{"formula": "ZrW2N3", "sg": "Immm", "case": "on the lattice of ZrTi2N3", "xc": "DFT (PBEsol)", "average DOS within approximately ±0.2 eV of the Fermi level [states/eV per atom]": 0.522}
{"formula": "Sm2Co2Ge", "sg": "Fdd2", "xc": "DFT (PBE)", "enthalpy of formation [eV per atom]": -0.38}
{"formula": "wurtzite GaP", "sg": "P63mc", "case": "+0.5% uniaxial strain along [11-20]", "xc": "DFT (PBEsol)", "elastic strain energy [meV atom⁻¹]": 0.179, "applied uniaxial stress (σ > 0 for tension) [GPa]": 0.697}
{"formula": "PbCdS2", "sg": "P3m1", "xc": "BLYP", "computed Eg [eV]": 1.26}
{"formula": "NaFeN", "sg": "P6_3mc", "case": "+1% biaxial (10-10) strain at constant perpendicular cell length", "xc": "DFT (PBE)", "lowest zone-centre optic mode frequency (negative when imaginary) [cm^-1]": 48.68}
{"formula": "Pb3Si", "sg": "P-4m2", "xc": "DFT (PBEsol)", "volume [Å³ per atom]": 35.1}
{"formula": "CsInI4", "sg": "Cmmm", "xc": "PET-MAD-S 1.6 (machine-learned potential)", "lowest zone-centre optic mode frequency (negative when imaginary) [cm^-1]": 10.94}
{"formula": "PdAuSn8", "sg": "C222", "xc": "DFT (PBE)", "distance from gold to the furthest atom in its first coordination sphere [Å]": 2.942}
{"formula": "tetragonal barium metatitanate", "xc": "rev-vdW-DF2", "volume [Å³ per atom]": 13.2, "experiment": "volume 12.85 Å³/atom (diffraction)"}
{"formula": "ordered AlSe0.5S0.5", "case": "atomically thin sheet", "xc": "PET-OMAD-S (machine-learned potential)", "remark": "without LO-TO splitting", "highest-frequency Γ mode without LO–TO splitting [cm^-1]": 468}
{"formula": "CaPbZrTiO6", "sg": "P4mm", "xc": "MACE-MPA-0 (machine-learned potential)", "remark": "without LO-TO splitting", "highest-frequency Γ mode without LO–TO splitting [cm^-1]": 851}
{"formula": "FeOF", "sg": "Pmn21", "case": "-1.2% biaxial strain in the (001) plane", "xc": "PBEsol+U", "maximum local spin moment [μB]": 4.219, "experiment": "unstrained FeOF (P42/mnm): ordered moment 4.8 μB (for Fe, 4.2 K)"}
{"formula": "YScGa4N6", "sg": "Cm", "xc": "SevenNet-l3i5 (machine-learned potential)", "volume [Å³ per atom]": 13.1}
{"formula": "Eu2MnGa8", "sg": "P4/mmm", "xc": "PBE+U", "net magnetization [μ_B/atom]": 1.03}
{"formula": "epsilon-iron monosilicide", "case": "biaxially strained by +2% in the (111) plane", "xc": "DFT-LDA", "volume [Å³ per atom]": 10.8}
{"formula": "vanadium diboride", "sg": "P6_3/mmc", "xc": "DFT (PBEsol)", "average DOS within approximately ±0.4 eV of the Fermi level [states/eV per atom]": 0.217, "VRH shear modulus G [GPa]": 243.2, "Young's modulus (Voigt–Reuss–Hill average) [GPa]": 564.7, "single-crystal elastic constant C11 [GPa]": 578.0, "single-crystal elastic constant C12 [GPa]": 111.8, "single-crystal elastic constant C13 [GPa]": 123.4, "experiment": "VB2 (P6/mmm): Young's modulus 510 GPa"}
{"formula": "NaMgAs", "sg": "P4/nmm", "case": "-1.5% uniaxial strain parallel to [100]", "xc": "DFT-LDA", "volume [Å³ per atom]": 21.8, "experiment": "unstrained NaMgAs (P4/nmm): volume 23.18 Å³/atom (diffraction)"}
{"formula": "Cu3Mn", "sg": "Pmmm", "case": "biaxially strained by +3% in the (001) plane", "xc": "DFT (PBEsol)", "lattice constant a [Å]": 2.580, "unit-cell edge length b [Å]": 3.786, "c-axis lattice parameter [Å]": 5.018, "mass per unit volume [g/cm³]": 8.319, "average nearest-neighbor distance [Å]": 2.492, "shortest bond length from Mn to its first coordination sphere [Å]": 2.509}
{"formula": "ordered Sn0.5Ge2.5N4", "sg": "R-3m", "case": "P = 2 GPa", "xc": "DFT-LDA", "lattice constant a [Å]": 5.851, "c-axis lattice parameter [Å]": 14.45, "mass per unit volume [g/cm³]": 6.904, "average nearest-neighbor distance [Å]": 1.927, "shortest bond length from Sn to its first coordination sphere [Å]": 2.085, "distance from tin to the furthest atom in its first coordination sphere [Å]": 2.085}
{"formula": "In5GaSe6", "case": "atomically thin sheet, in-plane strain: +1.5%, biaxial", "xc": "PBE+D3(BJ)", "conduction-band effective mass [m0]": 0.18}
{"formula": "froodite (Bi2Pd)", "case": "C2/m starting geometry", "xc": "DFT-LDA", "average DOS within approximately ±0.2 eV of the Fermi level [states/eV per atom]": 0.370}
{"formula": "SnGe4Pb", "sg": "P3m1", "xc": "PET-OMat-S (machine-learned potential)", "single-crystal elastic constant C44 [GPa]": 22.52, "Poisson's ratio from the Hill-averaged bulk and shear moduli": 0.264, "isotropic aggregate VP [km/s]": 3.628, "polycrystalline shear wave velocity [km/s]": 2.055, "Debye temperature (elastic) [K]": 221.0}
{"formula": "ordered WTiSi1.5Ge0.5", "sg": "Pmm2", "xc": "PET-OMat-S (machine-learned potential)", "lowest zone-centre optic mode frequency (negative when imaginary) [cm^-1]": 97.97}
{"formula": "LaSi", "sg": "Cmcm", "xc": "optB88-vdW", "average DOS within approximately ±0.2 eV of the Fermi level [states/eV per atom]": 0.910, "mean magnitude of the group velocity on the Fermi surface [10⁵ m/s]": 3.062}
{"formula": "Ga4P2AsSb", "sg": "Cm", "xc": "PET-OMat-S (machine-learned potential)", "enthalpy of formation [eV per atom]": -0.29}
{"formula": "B12PbSi", "sg": "P4/mmm", "xc": "DFT (PBE)", "computed lowest direct band-gap energy E_dir [eV]": 0.399}
{"formula": "ordered Sn0.25Si0.25Ge0.5", "sg": "I-42d", "xc": "PET-MAD-S 1.6 (machine-learned potential)", "remark": "without LO-TO splitting", "highest-frequency Γ mode without LO–TO splitting [cm^-1]": 382}
{"formula": "ordered Sn0.5Ge0.5Se0.25S0.5Te0.25", "sg": "Pm", "case": "uniaxial ε_[001] = +1.6%, ε⊥ = 0", "xc": "DFT-LDA", "computed Eg [eV]": 0.38}
{"formula": "Cd3Zn3TeS2Se3", "sg": "P31m", "xc": "DFT (PBE)", "Debye temperature (elastic) [K]": 220.0}
{"formula": "Al2NP", "sg": "R3m", "xc": "MACE-MPA-0 (machine-learned potential)", "volume [Å³ per atom]": 15.2}
{"formula": "iridium(IV) oxide", "sg": "P4_2/mnm", "xc": "r2SCAN meta-GGA", "average DOS within approximately ±0.2 eV of the Fermi level [states/eV per atom]": 0.473}
{"formula": "B2NP", "sg": "R3m", "xc": "r2SCAN meta-GGA", "enthalpy of formation [eV per atom]": -0.34}